First-principles data

We ran r²SCAN on Os2BaB2 [I4/mmm] (remark: the magnetic order is undecided) and found that its net magnetic moment μ is 0.06 μB per atom. As measured, MoO3 (orthorhombic, Pnma) has a formation enthalpy of -745 kJ/mol, or -1.93 eV/atom (298 K). We ran r2SCAN+rVV10 on molybdenum trioxide [P-62m] and found that its E_f is -2.05 eV/atom. We ran HSE on TiGe3O8 [Pmmm] and found that its calculated E_gap is 3.14 eV. When InCuSiTe4 [I-4] (temperature: 300) is calculated with Boltzmann equation in r2SCAN, the average lattice thermal conductivity at room temperature from the Boltzmann transport equation with r2SCAN is 3.93 W/m·K, the lattice thermal conductivity along the least conductive direction at room temperature (BTE, r2SCAN) is 3.08 W/m·K, the anisotropy factor κ_lat(max)/κ_lat(min) at room temperature from the BTE with the r2SCAN meta-GGA is 1.42, the mean relative phonon linewidth at room temperature (BTE, r2SCAN) is 1.28 % and the r2SCAN BTE coherent share of κ_lat at room temperature is 1.21 %. We ran r²SCAN on ZnMg5Sb4 [Pm] and found that its net magnetic moment μ is 0.00 μB per atom. When Lu3Se2S2 [C2/m] is calculated with r2SCAN+rVV10, the current spin polarization (I_maj − I_min)/(I_maj + I_min) is 0.00 %, the rms Fermi velocity is 7.11 10⁵ m/s, the smallest principal plasma frequency is 2.91 eV, the electron mean free path–resistivity product λρ_0 is 28.7 10⁻¹⁶ Ω m², the ρ0λ along the optimal transport axis is 19.8 10⁻¹⁶ Ω m² and the highest ρλ among the transport axes is 39.8 10⁻¹⁶ Ω m². We ran r²SCAN on Ti8CN4 [P-4m2] and found that its E_f is -1.44 eV/atom. We ran r²SCAN on Pb2PtZr5 [I4/mcm] and found that its density is 9.95 g/cm3, its energy of cohesion is 5.52 eV/atom and its total density of states (TDOS) at EF is 0.788 per eV per atom. We ran r²SCAN on NiMgF6 [R-3] and found that its E_f is -2.50 eV/atom. We ran r2SCAN+U on CrO2 [Pbca] and found that its calculated E_gap is 0.00 eV. Measurements on NbSi2 (hexagonal, P6222) find a density of 5.7 g/cm³ (298 K). We ran r²SCAN on C11b niobium disilicide and found that its density is 5.63 g/cm3, its energy relative to the most stable decomposition products is 116 meV atom⁻¹, its energy of cohesion is 5.68 eV/atom and its total density of states (TDOS) at EF is 0.28 per eV per atom. When Cu3CaSe3 [P63/mmc] is calculated with r2SCAN+rVV10, the E_f is -0.74 eV/atom. Measurements on ZnPo (F-43m) find a volume of 31.39 Å³/atom (diffraction). We ran r2SCAN+rVV10 on zinc polonide [F-43m] and found that its volume per atom is 31.1 Å³/atom. We ran r2SCAN+U on the (0001) face of alpha-bismuth ferrite and found that its E_surf is 1.06 J/m². When WFeCs4O8 [P21/m] is calculated with r2SCAN+U (remark: the magnetic order is undecided), the net magnetic moment μ is 0.00 μB per atom. We ran r²SCAN on WPtBe4 [F-43m] and found that its net magnetic moment μ is 0.00 μB per atom. When HgGa2GeP4 [I-42m] (temperature: 300, grain: 50) is calculated with Boltzmann equation in PET-MAD, on a structure that the potential relaxed and DFT didn't, the mean lattice thermal conductivity κL at room temperature (BTE, machine learning potential) is 11.88 W/m·K, the phonon thermal conductivity in the direction of highest conductivity at room temperature from Boltzmann transport calculations with an ML potential is 12.62 W/m·K, the lowest directional lattice thermal conductivity at room temperature from the Boltzmann transport equation with a machine-learning interatomic potential is 10.39 W/m·K, the max-to-min anisotropy ratio of the phonon thermal conductivity at room temperature from BTE calculations with a machine-learned force field is 1.21, the Tr(κL)/3 of the isotope-pure crystal at room temperature from the phonon Boltzmann equation with an ML interatomic potential is 12.29 W/m·K and the average fractional linewidth Γ/ω at room temperature from the phonon BTE with an ML potential is 0.59 %. When Sc6Sb2SeBr6 [P-31m] is calculated with r²SCAN, the density is 4.41 g/cm3, the energy relative to the most stable decomposition products is 22 meV atom⁻¹, the energy of cohesion is 4.26 eV/atom and the total density of states (TDOS) at EF is 0.53 per eV per atom. When Ba2AuO4 [I4/mmm] is calculated with isotropic Eliashberg theory in PBEsol, the superconducting Tc within the isotropic approximation to Eliashberg theory is 0.9 K. We ran Boltzmann equation in r2SCAN+rVV10 on SnGaZnAs3 [C2221] (temperature: 300) and found that its mean phonon thermal conductivity κph at room temperature calculated using r2SCAN with van der Waals corrections is 18.9 W/m·K, its lattice thermal conductivity along the least conductive direction at room temperature (BTE, r2SCAN) is 16.62 W/m·K, its anisotropy factor κ_lat(max)/κ_lat(min) at room temperature from the BTE with the r2SCAN meta-GGA is 1.24, its mean relative phonon linewidth at room temperature (BTE, r2SCAN) is 0.90 % and its r2SCAN BTE coherent share of κ_lat at room temperature is 1.00 %. We ran HSE on Al3MgON3 [Pmn21] and found that its calculated minimum direct energy gap is 4.60 eV, its density is 3.13 g/cm3 and its energy relative to the most stable decomposition products is 129 meV atom⁻¹. When CuMg2AlSe4 [I-42m] is calculated with r²SCAN, the volume per atom is 23.9 Å³/atom. We ran r2SCAN+rVV10 on Pt2CaB [P6222] and found that its net magnetic moment μ is 0.00 μB per atom. When Mo2V2LiNaO12 [P-1] is calculated with HSE, the calculated E_gap is 4.34 eV. We ran r2SCAN+rVV10 on Bi6HfTe2 [P-3m1] and found that its shear modulus of elasticity is 15 GPa and its elastic modulus is 39 GPa. When LiSb2S4 [Fd-3m] is calculated with r2SCAN+rVV10, the current spin polarization (I_maj − I_min)/(I_maj + I_min) is 0.00 %, the rms Fermi velocity is 2.33 10⁵ m/s, the smallest principal plasma frequency is 2.34 eV, the electron mean free path–resistivity product λρ_0 is 22.7 10⁻¹⁶ Ω m², the ρ0λ along the optimal transport axis is 22.7 10⁻¹⁶ Ω m² and the highest ρλ among the transport axes is 22.7 10⁻¹⁶ Ω m². We ran r²SCAN on Cu2Mg2Hg3CdGa2Te10 [C2] and found that its E_f is -0.44 eV/atom. When ZrPb2GeO6 [R3m] is calculated with DD-RSH-CAM with spin-orbit coupling, the calculated minimum direct energy gap less the fundamental gap with the dielectric-dependent range-separated hybrid DD-RSH-CAM is 0.00 eV. When ZnTlCsSiTe4 [Fdd2] is calculated with HSE, the volume per atom is 39.8 Å³/atom. We ran HSE on CuBiO2 [P21/m] and found that its calculated minimum direct energy gap is 2.22 eV and its calculated band gap including spin-orbit coupling is 1.75 eV. We ran r²SCAN on the (2 1 0) face of pyrite iron disulfide [Pa-3] (ISPIN = 1) (remark: may be polar) and found that its E_surf is 1.58 J/m². When InGa3Se4 [P63mc] is calculated with r2SCAN+rVV10, the bulk modulus B0 is 31 GPa.